Crystal  Symmetry  Case  measured  Functional  Cell volume per atom [Å3/atom]
BeGeS2Cl2  I41/a  -  -  DFT (r2SCAN)  25.1
Os2TiAl  P4/mmm  -  -  DFT (r2SCAN)  14.0
Ta2Nb2V7Ge  P-3m1  -  -  DFT (r2SCAN)  15.0
BaCN2  Pnma  -  -  r²SCAN+rVV10  19.2
Ru3O8  Pmma  -  -  DFT (r2SCAN)  11.9
Ag2AuIrS4  Pbam  -  -  DFT (r2SCAN)  19.7
cubic ZnSe  -  -  volume 22.55 Å³/atom (diffraction)  DFT (r2SCAN)  22.7
AlMoO4  C2/m  -  -  hybrid DFT (HSE06)  9.7
Ca6CBi2  Fm-3m  -  -  DFT (r2SCAN)  28.8
fluorapatite (Ca5(PO4)3F)  -  -  volume 12.47 Å³/atom (diffraction)  DFT (r2SCAN)  12.4
(SOF3)(BF4)  R3  -  -  HSE06+D3  19.0
CdZnInOF5  Cmmm  -  -  r²SCAN+rVV10  13.2
HfTa3Ir4Sn4  P-43m  -  -  DFT (r2SCAN)  20.1
NaLiTe  P4/nmm  -  NaLiTe (Pnma): volume 25.07 Å³/atom (diffraction)  HSE06+D3  24.9
CuFeTeSe  Pmm2  -  -  DFT (r2SCAN)  23.5
LiMg4Cu4Ge4  P-42m  -  -  r²SCAN+rVV10  15.7
GaSe  P-3m1  -  GaSe (P63/mmc): volume 24.24 Å³/atom (diffraction)  vdW-DF-cx  24.5
HfV3O9  Cmc21  -  -  r²SCAN+U  13.8
CsRbZnSiTe4  C2/c  without spin polarization  -  hybrid DFT (HSE06)  41.9
PaAl2Ge  P4/mmm  -  -  DFT (r2SCAN)  19.5
kyanite (Al2SiO5)  -  -  volume 9.13 Å³/atom (diffraction)  hybrid DFT (HSE06)  9.2
K3V5O14  P-1  -  K3V5O14 (P31m): volume 14.72 Å³/atom (100 K, diffraction)  r²SCAN+rVV10  15.0
Cu2HgTiSe4  I-42m  -  -  DFT (r2SCAN)  23.3
Cs2BeSnTe4  C2/c  -  -  DFT (r2SCAN)  40.2
ordered Mg0.5Cd0.5Sb2  C2  -  -  r²SCAN+rVV10  31.0
wurtzite-derived Mg2SbN3  Cmc21  -  -  r²SCAN+rVV10  13.4
K2Ge2TaNbO10  Pna21  -  -  DFT (r2SCAN)  15.5
Hf2BeB3  Pmm2  -  -  DFT (r2SCAN)  10.5
W5Be2Si  I4/mcm  -  -  DFT (r2SCAN)  13.2
Ga4Al5BiSb6As2  P1  -  -  DFT (r2SCAN)  27.9
Rb4Zn9Sb14  P23  -  -  hybrid DFT (HSE06)  30.4
K2Cr3Hf4Si3O24  C2  -  -  PBE0  16.0